First-principles data

carbon (C) (Fd3̄m), -2% biaxial strain in the (001) plane; PET-OMAD-S+D3(BJ) (machine-learned potential); lattice thermal conductivity (κ_xx + κ_yy + κ_zz)/3 at 300 K 2463 W/m-K; κ_L (⊥ c, 300 K) 2450 W/m-K; c-axis phonon thermal conductivity κ_ph at T = 300 K 2488 W/m-K; average lattice thermal conductivity of the isotopically pure crystal at 300 K 3216 W/m-K [observed: unstrained C (Fd-3m): thermal conductivity 2200 W/(m K) (300 K); unstrained C (diamond, Fd-3m): thermal conductivity 2000 W/(m K) (type I)]